LDA+U run on CdCl2-type CoCl2, free-standing 2D crystal, 2-layer finished: electron affinity = 5.4 eV
r2SCAN run on monoclinic ordered Hf0.5Zr0.5S1.5Te0.5 in Cm, No. 8, free-standing 2D crystal, 2-layer (remark: doubtful) finished: electron affinity = 5.1 eV
HSE06@PBE run on wurtzite AlP in P6_3mc, No. 186, (10-10) facet, 10.0 Å thick film finished: electron affinity = 3.6 eV
r2SCAN run on rhombohedral InGaNAs in R3m, No. 160, (11-20) facet, 3.7 Å thick film finished: electron affinity = 3.9 eV
r2SCAN+rVV10 run on Cd2HgZn2S5 in R3m, (11-20) surface, 4.0 Å film finished: electron affinity = 3.7 eV
PBE run on zinc-blende BP in F-43m, (110) surface, 9.6 Å film finished: electron affinity = 5.1 eV
PBEsol run on double perovskite Ba2ZnMoO6, (110) facet, 8.7 Å thick film finished: electron affinity = 3.6 eV
PBE run on Cd2SnO4, thin (010)-oriented layer, thickness ≈ 10 Å finished: electron affinity = 5.2 eV
PBEsol run on GaInAsBi in R3m, (11-20) surface, 4.5 Å film finished: electron affinity = 3.6 eV
r2SCAN+D3(BJ) run on β-InSe in P6_3/mmc, No. 194, free-standing 2D crystal, 2-layer finished: electron affinity = 4.5 eV [experimental value: InSe (layered, R3m): electron affinity 4.45 eV (few layers)]
PBE run on wurtzite InN, (11-20) facet, 7.1 Å thick film finished: electron affinity = 4.8 eV [experimental value: InN (P63mc): electron affinity 5.7 eV]
r2SCAN run on monoclinic YNbO4 in P2_1, No. 4, (100) facet, 10.2 Å thick film finished: electron affinity = 3.8 eV